| formula | symmetry | case | measured | theory | remark | result |
|---|---|---|---|---|---|---|
| Sn2PbBaO6 | P4/mmm | - | - | MACE-MPA-0 (machine-learned potential) | - | bulk elastic modulus 137 GPa |
| Sn3PtS8 | C2/m | - | - | DFT (LDA) | - | volume 21 Å³/atom |
| Ir2CoNi5Si8 | Pm | - | - | GFN1-xTB (tight binding) | doubtful: it relaxed to a cell whose proportions differ from the given one's by over 8% | volume 14 Å³/atom |
| Ni3IrSi8 | Cmmm | - | - | SCAN | doubtful: it includes the strain energy of another functional's geometry | heat of formation -0.4 eV per atom |
| lanthanum manganite (LaMnO3) | Pnma | (001) plane strained biaxially by +0.8% | unstrained LaMnO3 (orthorhombic perovskite, Pnma): band gap 1.3 eV | DFT-PBEsol | - | calculated bandgap energy 0.0 eV |
| Fe3Pt6Ni2Ag | C2/m | -1.2% biaxial strain in the (010) plane | - | DFT-PBE | - | magnetic moment 1.1 Bohr magnetons per atom |
| WMoSe4 | P-6m2 | - | - | LDA+SOC | without LO-TO splitting | highest optical phonon frequency at Γ 355 cm-1 |
| HgCd2S2Se | Imm2 | - | - | DFT-PBE | without LO-TO splitting | highest optical phonon frequency at Γ 263 cm-1 |
| ordered Si0.375Ge0.625 | Cm | - | - | BLYP | doubtful: it includes the strain energy of another functional's geometry | heat of formation 0.1 eV per atom |
| ordered Nb0.5Ta0.5C | P4/mmm | - | - | SevenNet-l3i5 (machine-learned potential) | - | volume 11 Å³/atom |
| NbTa2Si6 | C222 | P = 5 GPa | - | DFT-PBE | - | longest Ta bond length in the first coordination shell 2.812 Å; volume strain ε_V -2.584 % |
| TiTaSi2 | Pmmm | - | - | PET-OMat-S (machine-learned potential) | - | volume 15 Å³/atom |
| rock salt vanadium mononitride | - | - | - | DFT-PBEsol | - | density of states N(E) averaged over approximately E_F ± 0.2 eV 0.824 states/eV per atom; average band velocity magnitude at E_F 4.503 10⁵ m/s |
| Bi3Ni2Sb | P21 | - | - | DFT-PBE | - | magnetic moment 0.0 Bohr magnetons per atom |
| Ni3VGeSi3 | Pm | - | - | PET-OMat-S (machine-learned potential) | - | bulk elastic modulus 139 GPa |
| ZnMg5O6 | C2/m | (010) plane strained biaxially by -1.5% | - | SevenNet-l3i5 (machine-learned potential) | - | E_strained − E_unstrained 4.330 meV/atom; mean in-plane stress (negative in compression) -4.859 GPa |
| hcp elemental silver | - | initial structure: hcp | volume 17.81 Å³/atom (diffraction) | SCC-DFTB (tight binding) | - | volume 19 Å³/atom |
| ordered NiSi0.25Ge0.75 | Pm | (100) plane strained biaxially by -1.6% | - | DFT (LDA) | - | volume 12 Å³/atom |
| BaGaGeH | P3m1 | +3% biaxial strain in the (11-20) plane | unstrained BaGaGeH (P3m1): a = 4.334, c = 5.189 Å (diffraction) | DFT-PBE | - | unit cell dimension a 4.461 Å; unit cell dimension c 5.387 Å; density 5.128 g/cm³; out-of-plane strain normal to (11-20) -1.114 % |
| Bi3Al2In | P3m1 | - | - | DFT-PBEsol | - | heat of formation 0.1 eV per atom |
| Ga3Sr | Pm-3m | - | - | MACE-MPA-0 (machine-learned potential) | - | heat of formation -0.2 eV per atom |
| Al3SbP2 | Cc | - | - | PBE0@PBE | - | calculated bandgap energy 2.5 eV |
| ScGe2SbTe5 | P3m1 | - | - | LDA (VWN) | - | calculated smallest direct gap 0.444 eV |
| SnTiCd2O6 | R3 | (0001) biaxial strain, ε_∥ = +1.6%, ε_⊥ = 0 | - | DFT-r2SCAN | doubtful | E_strained − E_unstrained 8.076 meV/atom |